As measured, AlP (F-43m) has a band gap of 2.5 eV (4 K, excitonic edge of the indirect gap).
Task: estimate the DFT (LDA) result for wurtzite aluminum phosphide.
Answer: theoretical VBM–CBM gap 1.82 eV

Q: What does rev-vdW-DF2 give for ordered In0.5Ga0.5Se (space group #186) (-1% biaxial strain in the (0001) plane)?
A: The theoretical VBM–CBM gap is 0.47 eV.

Task: estimate the HSEsol result for GaInNSb (space group #17).
Answer: theoretical VBM–CBM gap 0.00 eV

Q: What does HSE06@PBE give for Al3P2As (space group #44)?
A: The theoretical VBM–CBM gap is 2.19 eV.

Experimentally, SnO2 (P42/mnm) has a band gap of 3.6 eV (bulk).
Task: estimate the DFT-HSE06 result for rutile tin dioxide.
Answer: theoretical VBM–CBM gap 2.42 eV

In experiments on unstrained ZrO2 (P21/c), the band gap is 5.5 eV.
Q: What does DFT-PBE give for monoclinic zirconia (+2% uniaxial strain along [010], other dimensions held)?
A: The theoretical VBM–CBM gap is 3.63 eV.

Q: What does HSE06@PBE give for TlSbO2 (space group #99) (-2.25% biaxial strain in the (001) plane, other dimensions held)?
A: The theoretical VBM–CBM gap is 1.32 eV.

Q: What does PBE+rVV10L give for SnGe3Si8 (space group P3m1) (-2.4% biaxial strain in the (0001) plane)?
A: The theoretical VBM–CBM gap is 0.00 eV.

Q: What does PW91 give for Cd5PbTe6 (space group C2/m)?
A: The theoretical VBM–CBM gap is 0.00 eV.

Task: estimate the GW (G₀W₀@LDA) result for ordered In0.5Sc0.5N (space group #156) (+2% uniaxial strain along [1-100], other dimensions held).
Answer: theoretical VBM–CBM gap 2.14 eV

Q: What does HSE06@PBE give for GaSrGeH (space group #156) (+1% biaxial strain in the (10-10) plane)?
A: The theoretical VBM–CBM gap is 0.84 eV.

Task: estimate the DFT-PBEsol result for Zr3Ge3N8 (space group #146).
Answer: theoretical VBM–CBM gap 2.22 eV